Simulation summary

tetragonal Cs2GaH4F (P4/mmm) by vdW-DF3-opt1 (remark: doubtful: it includes the strain energy of another functional's geometry) => E_f -0.74 eV/atom
trigonal Hf2Ni4ZnGa (P-3m1) by DFT (PBEsol) => atomic volume 13.8 Å³/atom
tetragonal Sr2PtCoSi2 (P-4m2), +1.6% isotropic strain within the (001) plane by DFT (PBEsol) (remark: doubtful) => elastic strain energy 3.815 meV per atom
TaPt2Se3Te3 (P3m1) by PET-OMat-S (machine-learned potential) (remark: doubtful: it includes the strain energy of another functional's geometry) => E_f -0.40 eV/atom
monoclinic YScTaNbO8 (P2), +3% strain along the [100] axis, no transverse cell relaxation by DFT (PBEsol) => elastic strain energy 8.798 meV per atom, uniaxial stress (tension positive) 8.207 GPa
Ba3In2O6 (I4/mmm), +0.75% uniaxial strain along [100] by DFT (r2SCAN) => calculated bandgap 1.35 eV; vs observed: unstrained Ba3In2O6 (tetragonal, I4/mmm): band gap = 2.8 eV (powder)
orthorhombic Sc2MnCo3 (Cmmm) by PET-OMat-S (machine-learned potential) => lowest q = 0 optical phonon frequency ν_opt (minus sign if imaginary) 120.8 1/cm
orthorhombic Pb3Zn2S2Te3 (Imm2) by PBE0 => calculated bandgap 1.05 eV